First-principles data

Formula	Symmetry	System	Method	Remark	Calculated band gap [eV]	experiment
cubic LaB₆	Pm3̄m	+2% strain applied along the [001] axis	PBEsol+SOC	-	0.00	-
β-LiAg	Pm3̄m	-	LDA	-	0.00	-
zinc-blende Sn₀.₅Ge₀.₅	-	under biaxial strain of -1.5% in the (001) plane	SCAN	-	0.00	-
cubic BP	-	+1% strain applied along the [111] axis	GW (G0W0 from PBE)	-	1.90	unstrained BP (F-43m): band gap 2.0 eV (300 K)
trigonal ScYAlN₃	P3m1	-	GW (G0W0 from PBEsol)	-	1.09	-
vacancy-ordered double perovskite Rb₂SnBr₆	-	-	GGA-PBEsol	-	1.12	-
B2 RuAl	Pm3̄m	at 2.5 GPa	GGA-PBEsol	-	0.00	RuAl (Pm-3m) at ambient pressure: band gap 0 eV (metallic, no gap)
tetragonal BPS₄	I4̄	-	GGA-PBE	-	2.40	BPS4 (alloy, Ibam): band gap 3.3 eV (UV-vis-NIR spectroscopy)
perovskite KMgF₃	Pm3̄m	-	GGA-PBE	-	6.96	-
Ga2AlAs3	P3m1	-	GW (G0W0 from PBE)	-	1.52	-
hexagonal PtCu	P6̄m2	in the AlCu lattice	r²SCAN	-	0.00	-
cubic LiCu₂Al	Fm3̄m	in the LiAg₂Al lattice	LDA (VWN)	-	0.00	-
tetragonal ordered Cd₀.₅Zn₀.₅S	P4̄m2	under biaxial strain of +2.4% in the (001) plane	GGA-PBEsol	-	1.37	-
rock-salt NaF	Fm-3m	+0.5% biaxial strain in the (001) plane	GGA-PBEsol	-	6.08	unstrained NaF (Fm-3m): band gap 11.5 eV
osarsite (OsAsS)	P21/c	-	HSE	-	1.97	optical gap 1.3 eV (298 K, approximate value, diffuse reflectance)
GaBP2	P3m1	at 6 GPa	GGA-PBEsol	doubtful: the gap is so narrow that the bands may be crossed or inverted	0.09	-
cubic Ag₂PtCl₆	Fm3̄m	-	HSE06@PBE	-	2.74	-
Zr2N2S	P-3m1	+1% biaxial strain in the (0001) plane	HSE	-	1.50	Zr2N2S (P63/mmc): optical gap 2.9 eV (film, nanostructure, 99 nm, ellipsometry)
MgAgAs-type HfNiSn	-	-	GGA-PBE	-	0.39	band gap 0.49 eV (roughly, above 200 K, from the activation of conduction, on a single crystal)
rock-salt HfN	Fm3̄m	at 4.5 GPa	r²SCAN	-	0.00	HfN (Fm-3m) at ambient pressure: band gap 0 eV (a metal, no gap)
NbFeSb half-Heusler	-	-	GW (G0W0 from PBE)	-	0.51	band gap 0.51 eV (at an unstated temperature, from high-temperature transport measurements)
trigonal ordered In₀.₅Al₀.₅P	P3m1	under biaxial strain of -1.6% in the (0001) plane	HSE06@PBE	-	2.02	In0.5Al0.5P (alloy, F-43m): smallest direct gap 2.69 eV (film, 5 K)
cubic HfZn₂	Fd3̄m	in the HfW₂ lattice	RPBE	-	0.00	unstrained HfZn2 (cubic Laves, MgCu2 type, Fd-3m): band gap 0 eV (a metal, no gap)
rhombohedral ordered Hg₀.₅Zn₀.₅S	R3m	-	HSE06@PBE	-	1.42	-
trigonal HfO₂	P3₂21	-	LDA	-	4.40	HfO2 (monoclinic, P21/c): band gap 5.7 eV
NiAs-type PtSn	P6₃/mmc	under biaxial strain of -3.6% in the (0001) plane	optB88-vdW	-	0.00	unstrained PtSn (B8_1, P63/mmc): band gap 0 eV (a metal, no gap)
tetragonal LuAsO₄	I4₁/amd	-	PBE0	-	6.39	-
MgHgS2	P-4m2	-	GW (G0W0 from PBE)	-	1.98	-
rock-salt LiBr	Fm-3m	-	r2SCAN+D3(BJ)	-	6.16	band gap 7.6 eV (NaCl structure)
γ-TiAl	-	at 6 GPa	LDA	-	0.00	TiAl (phase not stated) at ambient pressure: band gap 0 eV (metallic, no gap)
rock-salt BaSe	Fm3̄m	-	GW (G0W0 from LDA)	-	2.86	band gap 3.6 eV
tetragonal MgZn₂Te₃	I4̄m2	-	AM05	-	1.54	-